Simulation summary

1. VWPt6 (space group P-6m2): DFT-HSE06 volume per atom 14.8 Å³ per atom
2. orthorhombic GePt₂Si₅Sr₂ (space group Amm2, orthorhombic): SevenNet-l3i5 (machine-learned potential) bulk modulus K 91 GPa
3. In4AlAsP4 (space group R3m): DFT-PBEsol bulk modulus K 68 GPa
4. tetragonal Al₂In₃P₅ (space group I4̄m2, tetragonal), (001) plane strained biaxially by -1%: DFT-r2SCAN strain component in the direction normal to (001) 1.052 %
5. tetragonal scheelite BiO₄V: DFT-HSE06 computed smallest valence-to-conduction band gap at the same k-point 3.371 eV
6. Ga3AlPBi3 (space group Pmm2): DFT-r2SCAN density 6.460 g/cm3, ⟨d_NN⟩ 2.624 Å, a-axis lattice constant 4.315 Å, unit-cell parameter b 4.335 Å, lattice parameter c 12.29 Å, mean distance between the bismuth site and the 4 closest atoms 2.712 Å
7. tetragonal AgInPdSc (space group I4̄m2, tetragonal), constrained to the ScIrPdIn lattice: optB88-vdW density of states N(E) averaged over approximately E_F ± 0.2 eV 0.534 states/eV per atom, avg. Fermi velocity v_F 4.680 10⁵ m/s
8. rhombohedral K₃Rb₃S₂Se₃Te (space group R3, rhombohedral): DFT-HSE06 volume per atom 37.7 Å³ per atom
9. rhombohedral FeKO₆Sc₂ (space group R3̄, rhombohedral): DFT-r2SCAN net spin moment 0.30 μB/atom
10. tetragonal N₄Sr₂TiZr (space group P4mm, tetragonal): DFT-PBEsol (remark: doubtful: two programs disagree under PBEsol) mean high-frequency relative permittivity 7.948, n_avg (long-wavelength limit, mean over directions) 2.819
11. trigonal Hg₃S₅Se₃Zn₅ (space group P3m1, trigonal), (0001) plane strained biaxially by -2.4%: PET-OMAD-S (machine-learned potential) strain energy per atom 8.933 meV per atom, half-trace of the in-plane stress tensor (compression negative) -2.716 GPa
12. monoclinic As₂NaO₇Y (space group C2, monoclinic), +2% [100] uniaxial strain: DFT-r2SCAN (remark: doubtful: two programs disagree under PBEsol) shortest As–neighbor distance in the first coordination shell 1.661 Å
13. 9R-ZnS (space group R3m): DFT-PBEsol volume per atom 19.2 Å³ per atom; vs measured: ZnS (10-layer polytype, P63mc): volume = 19.76 Å³/atom (diffraction)
14. orthorhombic As₃Ga₅PSb (space group Imm2, orthorhombic): vdW-DF computed VBM–CBM gap 0.42 eV
15. Ir4In4AlB (space group C2/m): DFT (LDA) formation energy per atom -0.33 eV per atom
16. orthorhombic As₂BaCdSr (space group Cmc2₁, orthorhombic), (001) plane strained biaxially by -1%: DFT-PBEsol volume per atom 29.1 Å³ per atom
17. BiInO3 (space group R3c): PET-OMAD-S (machine-learned potential) elastic stiffness coefficient c44 35.41 GPa, Poisson's ratio from the Hill-averaged bulk and shear moduli 0.345, longitudinal sound speed in the polycrystalline material 4.109 km s⁻¹, speed of sound (shear waves, polycrystal) 1.999 km s⁻¹, Θ_D (elastic) 275.2 K
18. Na2HgBr2I2 (space group P1): DFT-PBEsol computed VBM–CBM gap 2.31 eV
19. orthorhombic AuBiCsK (space group Ama2, orthorhombic): PET-OMAD-S (machine-learned potential) speed of sound (shear waves, polycrystal) 0.938 km s⁻¹, Θ_D (elastic) 92.80 K
20. trigonal AlCo₂Si₂ (space group P3̄m1, trigonal): DFT-r2SCAN formation energy per atom -0.47 eV per atom
21. RbPbSbBr4Cl2 (space group C2): vdW-DF3-opt1 volume per atom 36.5 Å³ per atom
22. monoclinic AsGe₃P₃Sb₂Zn₃ (space group Cm, monoclinic): DFT-r2SCAN density 4.922 g/cm3, ⟨d_NN⟩ 2.382 Å, a-axis lattice constant 6.957 Å, unit-cell parameter b 12.06 Å, lattice parameter c 7.032 Å, β (conventional cell) 109.2 °
23. tetragonal Ge₃LaPt (space group I4mm, tetragonal), -1.5% [001] uniaxial strain: r2SCAN+SOC volume per atom 20.2 Å³ per atom
24. monoclinic AuPS₂ (space group Pm, monoclinic), (100) plane strained biaxially by +1%: r2SCAN+D3(BJ) (remark: without LO-TO splitting) highest optical phonon frequency at Γ 589 cm^-1